When Fe1 Ni2 O3 (P-3m1, no. 164) is calculated with WC, the magnetic moment per atom is 0.72 μB per atom. We ran PBE+U on rutile cobaltous fluoride (-1.2% isotropic strain within the (001) plane) and found that its magnetic moment per atom is 0.00 μB per atom. When a sheet of VS2 (+1% biaxial strain in its plane) is calculated with HSE06, the magnetic moment per atom is 0.33 μB per atom. When a sheet of nickelous oxide (in-plane strain: +1.5%, biaxial) is calculated with PBEsol, the magnetic moment per atom is 0.55 μB per atom. When SrSnCrNbO6 (F-43m) is calculated with r2SCAN (remark: not the ground state), the magnetic moment per atom is 0.30 μB per atom. We ran PBE on Mn3 Si1 Zr2 (Ama2, no. 40) and found that its magnetic moment per atom is 0.00 μB per atom. When L10 iron palladium is calculated with PBEsol, the magnetic moment per atom is 1.62 μB per atom. In the lab, Fe0.5Pd0.5 (alloy, Fm-3m) shows a saturation moment per atom of 1.604 μB. When Cu1 O4 Zn3 (P3m1, no. 156) is calculated with PBE+D3, the magnetic moment per atom is 0.05 μB per atom. We ran optB86b-vdW on Cr1 Cu1 Fe1 Ni1 (P4mm, no. 99) and found that its magnetic moment per atom is 0.63 μB per atom. When chromous bromide (C2/m, no. 12) (pressurized to 3 GPa) is calculated with r2SCAN+rVV10 (remark: not the ground state), the magnetic moment per atom is 1.33 μB per atom. When As1 Ni1 O3 (R-3c, no. 167) is calculated with PBE (remark: not the ground state), the magnetic moment per atom is 0.24 μB per atom. When RuCo8Ni (P3m1) is calculated with PBE, the magnetic moment per atom is 1.31 μB per atom. When Co1 Fe1 Ni1 (Amm2, no. 38) (+1.5% isotropic strain within the (001) plane) is calculated with PBEsol, the magnetic moment per atom is 1.59 μB per atom. In the lab, unstrained Fe0.3333Co0.3333Ni0.3333 (alloy, Fm-3m) shows a saturation moment per atom of 1.7 μB (5 K, SQUID magnetometry). We ran r2SCAN on PdFe3 (Fm-3m) and found that its magnetic moment per atom is 2.28 μB per atom. We ran r2SCAN+rVV10 on VWO5 (I4mm) (on the lattice of SnWO5) and found that its magnetic moment per atom is 0.14 μB per atom. When hexagonal FeNiGe (+1.6% isotropic strain within the (11-20) plane) is calculated with LDA, the magnetic moment per atom is 0.52 μB per atom.